Calculated properties

Calculations on AlBO3 (space group Pna2_1, No. 33) with HSE06 yield a volume per atom of 9.9 Å³/atom. In experiments on AlBO3 (R-3c), the volume is 7.91 Å³/atom (diffraction).
Calculations on KLiCdS2 (space group I-4m2, No. 119) with HSEsol yield a volume per atom of 22.6 Å³/atom.
Calculations on K2HfF6 (space group P-62m, No. 189) with r2SCAN yield a volume per atom of 13.6 Å³/atom.
Calculations on ScPO4 (space group P6_422, No. 181) with r2SCAN yield a volume per atom of 12.5 Å³/atom. In experiments on ScPO4 (I41/amd), the volume is 10.43 Å³/atom (diffraction).
Calculations on BaV2Sb2 (space group I4/mmm, No. 139) with r²SCAN+rVV10 yield a volume per atom of 27.5 Å³/atom.
With r2SCAN, we obtain for LiErMg3O5 (space group Imm2, No. 44) a volume per atom of 10.3 Å³/atom.
Calculations on TlAgS (space group C2/m, No. 12) with optB86b-vdW yield a volume per atom of 25.2 Å³/atom.
With r2SCAN, we obtain for hexagonal Tb(OH)3 a volume per atom of 8.7 Å³/atom. In experiments on Tb(OH)3 (P63/m), the volume is 8.86 Å³/atom (diffraction).
Calculations on HoMo2Ru4Ge2 (space group P4/mmm) with PBE yield a volume per atom of 16.4 Å³/atom.
Calculations on P4S3I2 (space group P21/m) with r²SCAN+D4 yield a volume per atom of 30.5 Å³/atom. Measurements on P4S3I2 (P-1) find a volume of 28.89 Å³/atom (180 K, diffraction).
With r²SCAN+rVV10, we obtain for RbCr2SbSe2 (space group P-6m2, No. 187) a volume per atom of 23.8 Å³/atom.
Calculations on FeGaAl11 (space group Cm, No. 8) with PBE yield a volume per atom of 16.0 Å³/atom.
Calculations on Ta5B4C (space group Pmmn, No. 59) with PBE yield a volume per atom of 11.4 Å³/atom.
Calculations on KAl9O14 (space group P2_1/c, No. 14) with r2SCAN yield a volume per atom of 10.8 Å³/atom. Measurements on it find a volume of 10.78 Å³/atom (298 K, diffraction).
With r²SCAN+rVV10, we obtain for Ni3TlPbS2 (space group R-3m, No. 166) a volume per atom of 17.0 Å³/atom.
With PBE, we obtain for ThCr2Si2-type BaPd2As2 (space group I4/mmm, No. 139) a volume per atom of 21.7 Å³/atom.